First-principles data

Calculations on Ga2AlTe3 [C2/m] (+1.2% uniaxial strain along [010]) with r²SCAN0 yield a calculated smallest direct gap of 2.667 eV.

With DFT-LDA, we obtain for tetragonal ordered Mg0.25Cd0.5Hg0.25Se [I-42m] (-1.2% biaxial strain in the (001) plane) a calculated smallest direct gap of 0.472 eV.

Measurements on unstrained CuGaSe2 (chalcopyrite, I-42d) find a band gap of 1.7 eV (direct). With DFT (PBEsol), we obtain for chalcopyrite CuGaSe2 [I-42d] (-0.5% biaxial strain in the (100) plane) (remark: doubtful: the gap is so narrow that the bands may be crossed or inverted) a calculated smallest direct gap of 0.134 eV.

Calculations on tetragonal BaCsAs [P4/nmm] with r2SCAN meta-GGA yield a calculated smallest direct gap of 1.228 eV.

With r2SCAN meta-GGA, we obtain for SrScAgS3 [Cmcm] (on the lattice of SrScAgSe3) a calculated smallest direct gap of 1.875 eV.

With vdW-DF-cx, we obtain for AgCu2PS4 [Pmn21] (-0.8% biaxial strain in the (001) plane) a calculated smallest direct gap of 1.355 eV.

With DFT-LDA, we obtain for H2HgNCl [Pmma] (-1% uniaxial strain along [010]) a calculated smallest direct gap of 2.795 eV.

With PBEsol0, we obtain for monoclinic ScSeF [C2/m] (+0.75% biaxial strain in the (001) plane) a calculated smallest direct gap of 3.319 eV.

Experimentally, MgF2 (P42/mnm) has a band gap of 12.2 eV. With RS-DDH, we obtain for rutile magnesium fluoride a calculated smallest direct gap of 12.73 eV.

Calculations on orthorhombic red lead (Pb3O4) [Pbam] (-1.5% biaxial strain in the (100) plane) with DFT (PBEsol) yield a calculated smallest direct gap of 1.490 eV.

Calculations on perovskite lanthanum yttrium oxide (at 9 GPa) with r2SCAN meta-GGA yield a calculated smallest direct gap of 5.061 eV.

Calculations on orthorhombic GaSc2Y3N6 [Cmmm] (on the lattice of Y3Sc2InN6) with DFT (PBEsol) yield a calculated smallest direct gap of 0.170 eV.

Calculations on orthorhombic ZrAl2O5 [Cmcm] (+1% biaxial strain in the (001) plane, other dimensions held) with evGW0@r²SCAN yield a calculated smallest direct gap of 7.313 eV.

In experiments on LuVO4 (I41/amd), the band gap is 3.76 eV (optical absorption). Calculations on scheelite-type lutetium orthovanadate with TPSSh yield a calculated smallest direct gap of 3.571 eV.

Calculations on cubic KNaTe [F-43m] with AK13 yield a calculated smallest direct gap of 5.726 eV.

With HSE06 hybrid DFT, we obtain for cubic VRhBa2O6 [Fm-3m] (on the lattice of Ba2RhNbO6) a calculated smallest direct gap of 1.694 eV.

With HSE06 hybrid DFT, we obtain for Al2PSb [I-42d] a calculated smallest direct gap of 1.810 eV.

With r2SCAN meta-GGA, we obtain for trigonal LuLa3O6 [P3m1] a calculated smallest direct gap of 4.375 eV.

Calculations on orthorhombic Bi4Se3O4 [Amm2] (-3.6% biaxial strain in the (010) plane, other dimensions held) with DD-RSH-CAM yield a calculated smallest direct gap of 1.843 eV.

Calculations on orthorhombic ordered In0.25Ga0.5Al0.25As [Amm2] (-1% uniaxial strain along [100]) with r²SCAN-L yield a calculated smallest direct gap of 0.563 eV.

Calculations on trigonal Hf2CsN3 [P-3m1] with evGW0@PBEsol yield a calculated smallest direct gap of 2.748 eV.

Calculations on monoclinic rubidium hydrogen selenide (RbHSe) [P21/m] with HSE06 hybrid DFT yield a calculated smallest direct gap of 3.636 eV.

Calculations on CrSnO4 [P213] (on the lattice of WSnO4) with DFT (PBEsol) yield a calculated smallest direct gap of 2.103 eV.

Calculations on Be5Se2Te3 [I-4m2] (at 12 GPa) with MGGAC yield a calculated smallest direct gap of 2.458 eV.

With HSE06 hybrid DFT, we obtain for monoclinic ordered Cd0.5Hg0.5Se0.25S0.5Te0.25 [Pm] (+2% uniaxial strain along [010]) a calculated smallest direct gap of 0.404 eV.

Calculations on Sr3AsSb [Pmmn] with r²SCANh+SOC yield a calculated smallest direct gap of 1.595 eV.

With WC, we obtain for trigonal WInAlO6 [P312] (+2% biaxial strain in the (10-10) plane) a calculated smallest direct gap of 2.414 eV.

Experimentally, ZrO2 (monoclinic, P21/c) has a smallest direct gap of 5.3 eV (electron energy loss spectroscopy). With r2SCAN meta-GGA, we obtain for monoclinic zirconia (ZrO2) [C2/m] a calculated smallest direct gap of 5.188 eV.

With HSE06 hybrid DFT, we obtain for hexagonal CdSrOSe [P63mc] (on the lattice of BaCdOSe) a calculated smallest direct gap of 2.269 eV.

With rSCAN, we obtain for monoclinic Li3SbSe3S [Cm] a calculated smallest direct gap of 2.003 eV.

Calculations on Cu2Ga2GeO6 [C2/m] (at 9 GPa) with rSCAN yield a calculated smallest direct gap of 1.474 eV.

Calculations on IrN2 [P21/c] (+1.5% uniaxial strain along [100]) with GAM (remark: doubtful: the gap is so narrow that the bands may be crossed or inverted) yield a calculated smallest direct gap of 0.682 eV.